Compound & Space group & measured & Functional & V/N [Å3/atom] \\
\hline
Ti₅Sr₂Ba₃O₁₅ & C2/m & - & vdW-DF-cx & 12.3 \\
chalcopyrite MnGeAs₂ & - & - & PBE0 & 23.9 \\
perovskite CoKF₃ & Pm3̄m & volume = 13.49 Å³/atom (diffraction) & PBE+U & 14.2 \\
Bi₇O₅F₁₁ & C2 & volume = 14.85 Å³/atom (293 K, diffraction) & DFT-PBEsol & 14.8 \\
C15 V₂Ta & Fd3̄m & volume = 15.29 Å³/atom (diffraction) & r²SCAN+rVV10 & 14.8 \\
Ba4Ag3Ge20 & Pm-3n & volume = 23.59 Å³/atom (diffraction) & r²SCAN+D3 & 23.4 \\
Ca₂Ge & Pnma & Ca2Ge (P63mc): volume = 31.39 Å³/atom (diffraction) & revPBE+D3 & 26.4 \\
α-Al₂O₃ & - & volume = 8.50 Å³/atom (diffraction) & vdW-DF2 & 9.0 \\
Cu₂SrO₂ & I4₁/amd & - & DFT-PBE & 15.2 \\
shcherbinaite (V₂O₅) & - & volume = 12.80 Å³/atom (292 K, diffraction) & rVV10 & 12.9 \\
Ba₅B₃O₉F & Pnma & volume = 16.12 Å³/atom (293 K, diffraction) & MS2 & 16.1 \\
Bi₄Pb₇Se₁₃ & C2/m & volume = 28.80 Å³/atom (300 K, diffraction) & PBE0 & 29.8 \\